DFT results

According to PET-OMat-S (machine-learned potential), Ti2HfC3 (titanium hafnium carbide) (Immm) has a K0 of 245 GPa. At the r2SCAN level, MgLi2SiSe4 (I-4) (remark: without LO-TO splitting) shows a highest Γ-point phonon frequency of 418 1/cm. At the PBEsol level, Hf3Ta2NbC6 (hafnium tantalum niobium carbide) (P-3m1) (on the lattice of Ti3Ta2NbC6) shows an average DOS within approximately ±0.4 eV of the Fermi level of 0.253 states/eV per atom. At the HSE06 level, PtB (platinum boride) (Cmcm) (on the lattice of NiB) shows a calculated E_gap of 0.00 eV. According to PBEsol, SrMoF6 (strontium molybdenum fluoride) (P312) (-0.8% biaxial strain in the (11-20) plane) has a magnetic moment of 0.25 μB/atom. At the r2SCAN+D3(BJ)-ATM level, ScZrZn intermetallic (P4/nmm) shows a ΔEf of -0.24 eV/atom. According to PBEsol, LaScSe2 (lanthanum scandium selenide) (R-3m) (on the lattice of YScSe2) has a basal-plane resistivity due to electron-phonon scattering at 300 K of 18.83 μΩ cm, a c-axis ρe-ph at 300 K of 17.02 μΩ cm, a λe-ph of 0.395 and a conduction-electron mean free path at 300 K of 6.652 nm. At the PBEsol level, RuPt2Cd intermetallic (P4/mmm) shows an elastic constant C13 of 169.6 GPa, an elastic constant C33 of 310.3 GPa, an elastic constant C44 of 73.12 GPa, an unscreened plasma energy averaged over polarisation directions of 5.118 eV, an in-plane Drude plasma frequency of 5.847 eV and an unscreened plasma frequency along c of 3.196 eV. At the HSE06 level, Cu3TaS2Te2 (Cmm2) (at 4 GPa) shows a calculated direct gap Eg,dir of 2.229 eV. At the HSE03 level, RuCoNiAl3 (P4mm) shows an average DOS within approximately ±0.2 eV of the Fermi level of 0.221 states/eV per atom, an arithmetic mean of the Voigt and Reuss shear moduli of 123.5 GPa, a VRH-averaged elastic modulus E of 305.2 GPa, an elastic constant C11 of 339.5 GPa, an elastic constant C12 of 121.2 GPa and an elastic constant C13 of 110.5 GPa. According to LDA, AgLiTeBr6 (R3) has a ΔEf of -1.10 eV/atom. According to SevenNet-l3i5 (machine-learned potential), Cs2K2OI2 (I4/mmm) has an average volume per atom of 42.0 A^3/atom. According to MACE-MPA-0 (machine-learned potential), Ca4CdCuO6 (calcium cadmium copper oxide) (C2/m) has an elastic Debye temperature θD of 437.9 K. At the r2SCAN-L level, hcp Fe (-0.75% biaxial strain in the (11-20) plane) shows a calculated E_gap of 0.00 eV. When unstrained Fe (Im-3m) is measured, the band gap is 0 eV (a metal, no gap). According to r2SCAN, GaIn3AsSb3 (R3m) has a unit-cell parameter a of 4.483 angstrom, a c of 44.03 angstrom, a theoretical density of 5.553 g/cm3 and an average nearest-neighbor distance of 2.701 angstrom. According to PBEsol, AgCuHfSe3 (Cmcm) has a calculated E_gap of 0.19 eV. At the PET-OMat-S (machine-learned potential) level, PbGe4SiN8 (R3m) shows an arithmetic mean of the Voigt and Reuss shear moduli of 140.5 GPa, a VRH-averaged elastic modulus E of 337.2 GPa, an elastic constant C11 of 411.4 GPa, an elastic constant C12 of 96.61 GPa, an elastic constant C13 of 72.32 GPa and an elastic constant C33 of 382.2 GPa. According to PBEsol, AlVPd2 (P4/mmm) has a lowest q = 0 optical phonon frequency ν_opt (minus sign if imaginary) of 109.6 1/cm. According to MACE-MPA-0+D3(BJ) (machine-learned potential), wurtzite CdSe (P63mc) (+2% uniaxial strain along [1-100]) has an average volume per atom of 29.1 A^3/atom. Experiment gives unstrained CdSe (P63mc) a volume of 28.05 Å³/atom (diffraction). At the vdW-DF level, Ca6GeO8 (Fm-3m) shows a me* of 0.49 m0. At the MACE-MPA-0 (machine-learned potential) level, Ta2NbWRu2 intermetallic (Cmmm) (at 10 GPa) shows a lowest q = 0 optical phonon frequency ν_opt (minus sign if imaginary) of 101.4 1/cm. According to HSE06, MoSi2-type PdTi2 has an average volume per atom of 15.9 A^3/atom. Measurements on it find a volume of 16.00 Å³/atom (diffraction). At the PBEsol level, Al2AgAsTe2 (I-4m2) shows a ΔEf of -0.31 eV/atom. According to HSE06, TaRuRhNi intermetallic (Pmmm) has a calculated E_gap of 0.00 eV. At the vdW-DF3-opt2 level, NaF (sodium fluoride) (I4/mmm) (remark: without LO-TO splitting) shows a highest Γ-point phonon frequency of 300 1/cm. Experimentally, NaF (Fm-3m) has a highest zone-centre phonon of 250.5 cm⁻¹. According to Stillinger-Weber (force field), Hg6S2SeTe3 (P3m1) has an average volume per atom of 29.6 A^3/atom. At the r2SCAN level, ordered CdSe0.6Te0.4 (C2/m) shows an average volume per atom of 25.1 A^3/atom. According to PBEsol, TiNb2RuN4 (titanium niobium ruthenium nitride) (P-3m1) has a ΔEf of -0.93 eV/atom. According to LDA, ZrS3 (zirconium sulfide) (P2_1/m) (-3.6% biaxial strain in the (001) plane) has an E_strain of 27.17 meV per atom and an average in-plane stress (tensile positive) of -6.587 GPa. According to r2SCAN, Pd3Ga2 intermetallic (I4/mmm) has an average volume per atom of 14.6 A^3/atom. According to MACE-MPA-0 (machine-learned potential), Al2In4NAs5 (Pm) (on the lattice of In4Al2NP5) has a lowest q = 0 optical phonon frequency ν_opt (minus sign if imaginary) of 40.10 1/cm. At the N12 level, Cs3AuI2 (cesium gold iodide) (I4/mmm) shows an average volume per atom of 57.0 A^3/atom.